LDA gives As1 In1 Pt2 in No. 31 an electronic DOS in a window of about ±0.2 eV centered on the Fermi energy of 0.289 states/eV per atom, a G_H of 42.17 GPa, an E_Hill of 116.3 GPa, a ν (Hill average) of 0.379, a longitudinal wave speed c_L in a polycrystal of 3.965 km s⁻¹ and a polycrystalline transverse sound velocity of 1.749 km s⁻¹.
GGA-PBE gives Al5 Cd1(001) in No. 10 (14.4 Å film) an electronic DOS in a window of about ±0.2 eV centered on the Fermi energy of 0.410 states/eV per atom.
GGA-PBEsol predicts that the (001) surface of rock-salt LuBi in Fm-3m (15.3 Å film) has an electronic DOS in a window of about ±0.2 eV centered on the Fermi energy of 0.153 states/eV per atom.
r²SCAN gives MoRuSi in F-43m an electronic DOS in a window of about ±0.2 eV centered on the Fermi energy of 0.150 states/eV per atom and a mean Fermi velocity ⟨v_F⟩ of 3.405 10⁵ m/s.
LDA gives α-Ti(101̄0) in No. 194 (10.1 Å film) an electronic DOS in a window of about ±0.2 eV centered on the Fermi energy of 1.618 states/eV per atom.
vdW-DF-C09 predicts that a (0001) thin film of Ag (about 14 Å thick, with Cu for the outermost Ag) has an electronic DOS in a window of about ±0.2 eV centered on the Fermi energy of 0.307 states/eV per atom.
GGA-PBEsol gives L12 Fe₃Pt in No. 221 an electronic DOS in a window of about ±0.2 eV centered on the Fermi energy of 1.155 states/eV per atom, a near-E_F spin polarization of -35.31 % and a largest atomic spin magnetic moment of 2.520 μB. In experiments on it, the ordered moment is 2.7 μB (for Fe).
GGA-PBEsol predicts that the (110) surface of L10 FePt in P4/mmm (3.8 Å film) has an electronic DOS in a window of about ±0.2 eV centered on the Fermi energy of 0.930 states/eV per atom, a near-E_F spin polarization of -62.43 % and a largest atomic spin magnetic moment of 3.107 μB.
GGA-PBEsol gives fluorite-type AuIn₂(110) (11.5 Å film) (remark: doubtful) an electronic DOS in a window of about ±0.2 eV centered on the Fermi energy of 0.396 states/eV per atom.
RPBE gives a (112̄0) thin film of Ag1 Al3 (about 10 Å thick, with Mg for the outermost Ag) (remark: doubtful) an electronic DOS in a window of about ±0.2 eV centered on the Fermi energy of 0.473 states/eV per atom.
GGA-PBEsol gives FeB-type TiSi(100) (9.7 Å film) an electronic DOS in a window of about ±0.2 eV centered on the Fermi energy of 0.563 states/eV per atom.
r²SCAN gives Mg1 Zr1(112̄0) in No. 166 (6.1 Å film) an electronic DOS in a window of about ±0.2 eV centered on the Fermi energy of 1.187 states/eV per atom.
GGA-PBEsol gives rutile VO₂(100) (11.3 Å film) an electronic DOS in a window of about ±0.2 eV centered on the Fermi energy of 0.472 states/eV per atom and a near-E_F spin polarization of 79.61 %.
r²SCAN predicts that Co1 Fe2 Ni1 in No. 44 has an electronic DOS in a window of about ±0.2 eV centered on the Fermi energy of 0.829 states/eV per atom, a mean Fermi velocity ⟨v_F⟩ of 2.874 10⁵ m/s, a near-E_F spin polarization of -68.94 % and a largest atomic spin magnetic moment of 2.846 μB.
GGA-PBE predicts that Pd1 Pt1 Te2(112̄0) in No. 160 (6.0 Å film) has an electronic DOS in a window of about ±0.2 eV centered on the Fermi energy of 0.616 states/eV per atom.
vdW-DF-C09 predicts that Hf1 N5 Zr4(001) in No. 87 (9.1 Å film) (remark: doubtful) has an electronic DOS in a window of about ±0.2 eV centered on the Fermi energy of 0.407 states/eV per atom.
GGA-PBE gives the (11-20) surface of CoAgAl4 in R-3m (8.3 Å film) an electronic DOS in a window of about ±0.2 eV centered on the Fermi energy of 0.526 states/eV per atom.
LDA predicts that the (110) surface of ZrTiGe2Si2 in F222 (6.5 Å film) has an electronic DOS in a window of about ±0.2 eV centered on the Fermi energy of 0.514 states/eV per atom.
r²SCAN gives Al2 Co1 Ni1(100) in No. 4 (13.7 Å film) an electronic DOS in a window of about ±0.2 eV centered on the Fermi energy of 0.600 states/eV per atom.
LDA gives Hf1 Se6 Ti1 Zr1 in No. 8 (remark: doubtful) an electronic DOS in a window of about ±0.2 eV centered on the Fermi energy of 0.181 states/eV per atom.
r²SCAN gives Co1 Ge2 Ru1 V2(100) in No. 31 (3.8 Å film) an electronic DOS in a window of about ±0.2 eV centered on the Fermi energy of 0.848 states/eV per atom.
GGA-PBEsol predicts that CsCl-type CoAl has an electronic DOS in a window of about ±0.2 eV centered on the Fermi energy of 0.406 states/eV per atom.
GGA-PBEsol predicts that a (110) thin film of Al1 Cu1 Ga1 (about 8 Å thick, with Zn for the outermost Al) has an electronic DOS in a window of about ±0.2 eV centered on the Fermi energy of 0.320 states/eV per atom.
GGA-PBEsol predicts that As1 Ga2 In1 Sb2(100) in No. 119 (5.5 Å film) has an electronic DOS in a window of about ±0.2 eV centered on the Fermi energy of 0.367 states/eV per atom.
vdW-DF-C09 gives Cu3 Se2(100) in No. 113 (6.2 Å film) an electronic DOS in a window of about ±0.2 eV centered on the Fermi energy of 0.740 states/eV per atom.
GGA-PBEsol gives the (001) surface of FeB in Pnma (4.0 Å film) an electronic DOS in a window of about ±0.2 eV centered on the Fermi energy of 0.412 states/eV per atom, a near-E_F spin polarization of -34.07 % and a largest atomic spin magnetic moment of 2.309 μB.
GGA-PBE gives the (110) surface of VWSi4 in C2/m (8.9 Å film) an electronic DOS in a window of about ±0.2 eV centered on the Fermi energy of 0.605 states/eV per atom.
GGA-PBEsol gives As1 B1 Co2 W2(100) in No. 31 (3.4 Å film) an electronic DOS in a window of about ±0.2 eV centered on the Fermi energy of 1.140 states/eV per atom.
GGA-PBEsol predicts that Ge2 Ni1 Ru1(100) in No. 4 (9.5 Å film) has an electronic DOS in a window of about ±0.2 eV centered on the Fermi energy of 0.561 states/eV per atom.
LDA gives Br1 Y1 in No. 164 an electronic DOS in a window of about ±0.2 eV centered on the Fermi energy of 1.380 states/eV per atom and a mean Fermi velocity ⟨v_F⟩ of 2.030 10⁵ m/s.
r²SCAN predicts that the (11-20) surface of FeMnSSe in R3m (5.2 Å film) has an electronic DOS in a window of about ±0.2 eV centered on the Fermi energy of 0.290 states/eV per atom, a near-E_F spin polarization of 41.75 % and a largest atomic spin magnetic moment of 3.747 μB.
GGA-PBE gives Ge2 Ni1 Pt1(010) in No. 26 (17.9 Å film) an electronic DOS in a window of about ±0.2 eV centered on the Fermi energy of 0.433 states/eV per atom.